First-principles data

cubic perovskite SrFeO3 (Pm-3m), +2% biaxial strain in the (111) plane by GGA-PBEsol => density of states within about 0.2 eV of the Fermi energy 0.228 states/eV per atom, spin polarisation of the electronic states near the Fermi level -28.36 %, largest on-site spin moment 2.805 Bohr magnetons, energy difference ΔE with respect to the unstrained lattice 9.090 meV atom⁻¹, average of the two in-plane principal stresses (tension taken as positive) 6.777 GPa [experiment: unstrained SrFeO3 (cubic perovskite, Pm-3m): ordered moment = 2.96 μB (single crystal, for Fe, 2 K, single-crystal neutron diffraction)]
monoclinic Zr<sub>2</sub>V<sub>2</sub>B<sub>3</sub> (C2/m, No. 12), (010) biaxial strain, ε = +1% by GGA-PBEsol => density of states within about 0.2 eV of the Fermi energy 0.684 states/eV per atom, energy difference ΔE with respect to the unstrained lattice 2.214 meV atom⁻¹, average of the two in-plane principal stresses (tension taken as positive) 2.655 GPa
monoclinic K<sub>7</sub>Ag<sub>5</sub>Sb<sub>4</sub>O<sub>16</sub> (P2, No. 3) by HSE => calculated minimum direct energy gap 2.686 eV, hole conductivity effective mass (directional harmonic mean) 1.845 m_0
ScSbTe3 (Cmc21) by r2SCANh => calculated band gap 1.17 eV